{"formula": "Al4 Cu15", "sg": "#123", "case": "(001) plane strained biaxially by +3%", "xc": "DFT (LDA)", "mean atomic volume [Å³ per atom]": 11.9}
{"formula": "Mo1 Se2 Te2 W1", "sg": "#156", "case": "+2% biaxial (0001) strain at constant perpendicular cell length", "xc": "rev-vdW-DF2", "harmonic mean of the directional hole effective masses [m₀]": 0.974, "average in-plane stress (tensile positive) [GPa]": 3.455}
{"formula": "In2 N1 P1", "sg": "#156", "case": "under +3% shear between [1-100] and [0001]", "xc": "PET-MAD-S 1.6 (machine-learned potential)", "remark": "without LO-TO splitting", "highest optical phonon frequency at Γ [1/cm]": 502}
{"formula": "S4 Se2 Zr3", "sg": "#2", "xc": "r²SCAN+D3(BJ)", "E_f [eV atom⁻¹]": -1.77}
{"formula": "hexagonal La2O2S", "xc": "MACE-MPA-0 (machine-learned potential)", "lowest zone-center optical phonon frequency (negative if imaginary) [1/cm]": 86.28}
{"formula": "diamond (C)", "case": "+3.6% biaxial (001) strain at constant perpendicular cell length", "xc": "DFT-PBE", "lowest zone-center optical phonon frequency (negative if imaginary) [1/cm]": 1211}
{"formula": "Nb3 Tl1", "sg": "#223", "observed": "volume 18.58 Å³/atom (diffraction)", "xc": "PET-OMAD-S (machine-learned potential)", "mean atomic volume [Å³ per atom]": 18.4}
{"formula": "Mo1 S4 Ti1", "sg": "#187", "xc": "rev-vdW-DF2", "remark": "doubtful", "density of electronic states g(E) within roughly 0.2 eV on either side of the Fermi level [states/eV per atom]": 0.191}